First-principles data

| formula | space group | system | experiment | method | remark | result |
|---|---|---|---|---|---|---|
| MgHgS2 | No. 160 | under biaxial strain of -3% in the (0001) plane | - | DFT-r2SCAN | without LO-TO splitting | highest zone-center phonon 351 cm-1 |
| SrLa2Co2O7 | No. 8 | - | - | PBE+U | - | magnetic moment 0.50 μB/atom |
| epsilon-FeSi | - | - | - | DFT-PBE | - | volume 11.0 Å³/atom |
| M'-YTaO4 | - | under biaxial strain of +1.2% in the (010) plane | unstrained YTaO4 (P2/c): volume = 12.25 Å³/atom (diffraction) | DFT-PBEsol | - | volume 12.3 Å³/atom |